formula, symmetry, experiment, functional, remark, formation energy [eV atom⁻¹]
tungsten disulfide, #205, "WS2 (C7, P63/mmc): formation enthalpy -0.8962 eV/atom (298.15 K)", PET-MAD-S 1.6 (machine-learned potential), doubtful: it includes the strain energy of another functional's geometry, -0.35
ZrHf2GeO8, #25, -, DFT (PBE), -, -2.89
NiRuSi4, #166, -, AM05, -, -0.44
PbSiN2, #156, -, DFT-LDA, doubtful: it includes the strain energy of another functional's geometry, -0.52
HfTiGe2, Pmmn, -, DFT (PBEsol), -, -0.54
KLiNb2O6, R32, -, DFT (PBEsol), -, -2.59
AgPO2, #99, -, DFT-LDA, doubtful: it includes the strain energy of another functional's geometry, -0.75
spinel mercury indium sulfide, -, -, DFT-LDA, doubtful: it includes the strain energy of another functional's geometry, -0.60
MnGaSr2O5F, #47, -, DFT (PBE), not the ground state; doubtful: it includes the strain energy of another functional's geometry, -2.36
M'-yttrium tantalate, -, "formation enthalpy -3.571 eV/atom (M' monoclinic, powder, 298 K, oxide melt solution calorimetry with literature oxide enthalpies)", r2SCAN meta-GGA, doubtful: it includes the strain energy of another functional's geometry, -3.60
InC, #225, -, PET-OMat-S (machine-learned potential), -, 1.44
AlGa5PAs5, #6, -, DFT (PBE), -, -0.38
SrGa4, I4/mmm, -, DFT (PBE), doubtful: it includes the strain energy of another functional's geometry, -0.40
CdZrO2Br2, P4mm, -, PBE+D3(BJ), -, -1.96
ordered Ge0.4Si0.6C, #160, -, DFT (PBEsol), -, 0.00
WReSe4, P-6m2, -, r2SCAN meta-GGA, doubtful: it includes the strain energy of another functional's geometry, -0.33
In6SbAs5, #156, -, r2SCAN meta-GGA, -, -0.36
VMnNP, #9, -, r2SCAN meta-GGA, doubtful: it includes the strain energy of another functional's geometry, -0.48
PtSn2S2Se4, #156, -, PET-OMAD-S (machine-learned potential), doubtful: it includes the strain energy of another functional's geometry, -0.37
TiWSi4, Amm2, -, PET-MAD-S 1.6 (machine-learned potential), -, -0.24
Na3LaBa2O6, #123, -, MACE-MPA-0 (machine-learned potential), -, -1.97
Hf2LaKO6, #38, -, PW91, doubtful: it includes the strain energy of another functional's geometry, -3.28
NiAgSbCl, #160, -, DFT (PBEsol), -, -0.10
MoVN2, P4/mmm, -, DFT-LDA, doubtful: it includes the strain energy of another functional's geometry, -1.16